Simulation summary

| compound | space group | functional | result | measured |
|---|---|---|---|---|
| Bi₄Th₃O₁₁I₂ | Cm | HSE06 | theoretical band gap 2.2 eV | - |
| RhNbO₄ | Imma | PBEsol | rise of pressure for each kelvin at fixed volume and 300 K by PBEsol 1.73 MPa/K | - |
| CoCrO(PO₄) | C2/c | PBE+U | largest atomic moment 2.59 μB; magnetisation 0.00 T; lead of parallel spins over the best other order -13 meV per magnetic atom | - |
| PdPtF₆ | P3̄1c | PBE | volume 14 Å³ per atom | PdPtF6 (R-3): volume 13.11 Å³/atom (diffraction) |
| L12 FeNi₃ | - | PBE | net magnetic moment 1.2 μB per atom | saturation moment per atom 1.2 μB (Cu3Au type, 0 K, ordered state) |
| KPd₃O₆ | C222₁ | PBE | theoretical band gap 0.0 eV | - |
| Cs₂RbAs₇ | P1 | r2SCAN | net magnetic moment 0.0 μB per atom | - |
| LiThGe | I4/mmm | r2SCAN | volume 23 Å³ per atom | - |
| CsTaB₂O₆ | Pmn2₁ | r2SCAN | density 4.90 g/cm³; energy above competing phases -19 meV/atom; cohesive energy 6.60 eV/atom | - |
| V₂CH | P3̄m1 | r2SCAN | density 5.74 g/cm³; cohesive energy 5.33 eV/atom; states at Fermi level 0.43 per eV per atom | - |
| CaAgF₄ | I4/mcm | r2SCAN | volume 14 Å³ per atom | - |
| MnO | I4̄m2 | HSE06 | theoretical least direct gap 2.00 eV | - |